Calculated properties

According to SCAN, Ge2Si5C5 [P3m1] (at 0.5 GPa) has a DOS within ~0.4 eV of E$_F$ of 0.201 states/eV per atom. At the rSCAN level, Zr$_2$Se$_3$Te [P$\bar{3}$m1, No. 164] shows a DOS within ~0.4 eV of E$_F$ of 0.188 states/eV per atom. At the PBE level, Li2FeTe2 [P-4m2] (spins alternating (001) planes) shows a DOS within ~0.4 eV of E$_F$ of 0.672 states/eV per atom, a max. atomic spin moment m$_s$ of 3.276 Bohr magnetons and a relative energy vs. the run started from ferromagnetic order of -13.41 meV per Fe atom. According to RPBE, Fe$_7$Rh$_4$Ni$_3$ [Pm, No. 6] (on the lattice of Fe7Co4Ni3) has a DOS within ~0.4 eV of E$_F$ of 1.110 states/eV per atom, a spin polarization P close to the Fermi level of 11.38 % and a max. atomic spin moment m$_s$ of 2.347 Bohr magnetons. According to PW91, Ga$_2$NAs [Pm, No. 6] has a DOS within ~0.4 eV of E$_F$ of 0.091 states/eV per atom. According to r²SCAN+D4, CuAgAs2Te2 [Pmn2_1] has a DOS within ~0.4 eV of E$_F$ of 0.202 states/eV per atom. According to PBE, Cr$_5$Te$_8$ [P$\bar{3}$m1, No. 164] (at 2 GPa) has a DOS within ~0.4 eV of E$_F$ of 0.445 states/eV per atom, a spin polarization P close to the Fermi level of 62.93 % and a max. atomic spin moment m$_s$ of 2.963 Bohr magnetons. At the LDA level, TaNbTiN3 [P-6] shows a DOS within ~0.4 eV of E$_F$ of 0.257 states/eV per atom. At the r²SCAN level, Ta$_2$N$_2$PBr [Pc, No. 7] shows a DOS within ~0.4 eV of E$_F$ of 0.341 states/eV per atom. At the MS2 level, NiCo$_2$Se$_4$ [Fd$\bar{3}$m, No. 227] shows a DOS within ~0.4 eV of E$_F$ of 0.523 states/eV per atom. At the PBE level, MoMnCdAl$_9$ [P$\bar{6}$m2, No. 187] shows a DOS within ~0.4 eV of E$_F$ of 0.488 states/eV per atom, a spin polarization P close to the Fermi level of -12.75 % and a max. atomic spin moment m$_s$ of 1.252 Bohr magnetons. According to PBE, HfNbCN [P2/m] has a DOS within ~0.4 eV of E$_F$ of 0.326 states/eV per atom. At the r²SCAN level, MnFeP2 [Pmc21] shows a DOS within ~0.4 eV of E$_F$ of 0.531 states/eV per atom, a spin polarization P close to the Fermi level of -44.95 % and a max. atomic spin moment m$_s$ of 1.397 Bohr magnetons. At the LAK level, Al$_3$S$_4$ [Fd$\bar{3}$m, No. 227] (+3.38% shear strain between [001] and [110]) shows a DOS within ~0.4 eV of E$_F$ of 0.223 states/eV per atom. At the revTPSS level, ZrTi$_7$Si$_8$ [Pmmm, No. 47] shows a DOS within ~0.4 eV of E$_F$ of 0.590 states/eV per atom. At the PBEsol level, AuCu$_3$Sn$_4$ [Pmma, No. 51] (-2% biaxial strain in the (001) plane) shows a DOS within ~0.4 eV of E$_F$ of 0.331 states/eV per atom, an energy difference ΔE with respect to the unstrained lattice of 6.639 meV per atom and an average in-plane stress (tensile positive) of -2.350 GPa. At the LDA level, TiMo2ReS8 [P3m1] (remark: doubtful) shows a DOS within ~0.4 eV of E$_F$ of 0.309 states/eV per atom and a spin polarization P close to the Fermi level of 11.05 %. At the PW91 level, Sr2Ag5Zn5 [P6mm] (+1.5% biaxial strain in the (0001) plane, other dimensions held) (remark: doubtful) shows a DOS within ~0.4 eV of E$_F$ of 0.471 states/eV per atom. At the GFN1-xTB (tight binding) level, TaNbMo$_2$S$_8$ [Pm, No. 6] (-3.6% uniaxial strain along [010], other dimensions held) shows a DOS within ~0.4 eV of E$_F$ of 0.546 states/eV per atom, an energy difference ΔE with respect to the unstrained lattice of 11.44 meV per atom and a uniaxial stress (tension positive) of -6.743 GPa. At the PBEsol level, CrRh$_2$O$_4$ [Fd$\bar{3}$m, No. 227] (remark: doubtful) shows a DOS within ~0.4 eV of E$_F$ of 0.868 states/eV per atom. According to AM05, TaNbMo$_2$C$_2$ [P3m1, No. 156] (P3m1 order with 30% unlike pairs) has a DOS within ~0.4 eV of E$_F$ of 0.377 states/eV per atom. At the PBE level, NbCr$_2$RuCN [Pm, No. 6] shows a DOS within ~0.4 eV of E$_F$ of 0.689 states/eV per atom. According to PBEsol, La$_3$FeAl$_2$O$_9$ [P4/mmm, No. 123] (+1.6% biaxial strain in the (001) plane) has a DOS within ~0.4 eV of E$_F$ of 0.207 states/eV per atom, a spin polarization P close to the Fermi level of -65.25 %, an energy difference ΔE with respect to the unstrained lattice of 6.569 meV per atom and an average in-plane stress (tensile positive) of 6.053 GPa. At the r²SCAN level, CaMgCo$_2$Al$_8$ [Cmmm, No. 65] (+2% biaxial strain in the (001) plane) shows a DOS within ~0.4 eV of E$_F$ of 0.254 states/eV per atom. At the r²SCAN level, HfZr$_2$TiN$_4$ [Imma, No. 74] (Imma order with 62% unlike pairs) shows a DOS within ~0.4 eV of E$_F$ of 0.374 states/eV per atom. According to PBEsol, ZrB$_{12}$ [Fm$\bar{3}$m, No. 225] has a DOS within ~0.4 eV of E$_F$ of 0.099 states/eV per atom. At the LDA level, PtTi [P4/mmm, No. 123] shows a DOS within ~0.4 eV of E$_F$ of 1.144 states/eV per atom. According to r²SCAN+rVV10, Sn$_2$Pb$_4$C$_3$Ge$_3$ [P3m1, No. 156] has a DOS within ~0.4 eV of E$_F$ of 0.286 states/eV per atom. At the PBEsol level, Ca2Mn2N [P4/mmm] (+0.5% biaxial strain in the (001) plane) shows a DOS within ~0.4 eV of E$_F$ of 0.848 states/eV per atom. At the LDA level, HfTi$_2$VO$_8$ [Cmmm, No. 65] (+1.6% biaxial strain in the (010) plane, other dimensions held) (remark: doubtful: the average over energy may be far from the value at the Fermi level itself, and can even change the other way) shows a DOS within ~0.4 eV of E$_F$ of 0.296 states/eV per atom and a spin polarization P close to the Fermi level of 76.97 %. At the r²SCAN level, MgMn$_6$Sn$_6$ [P6/mmm, No. 191] (spins alternating (10-11) planes) shows a DOS within ~0.4 eV of E$_F$ of 0.591 states/eV per atom, a max. atomic spin moment m$_s$ of 3.781 Bohr magnetons and an energy relative to the FM-initialized state of -7.38 meV per Mn atom. In the lab, MgMn6Sn6 (P6/mmm) shows an ordered moment of 2.32 μB (powder, for Mn, 2 K, neutron diffraction). According to r²SCAN+rVV10, Ta$_2$NbMoSe$_8$ [Imm2, No. 44] (+2.4% biaxial strain in the (010) plane) (remark: doubtful) has a DOS within ~0.4 eV of E$_F$ of 0.557 states/eV per atom.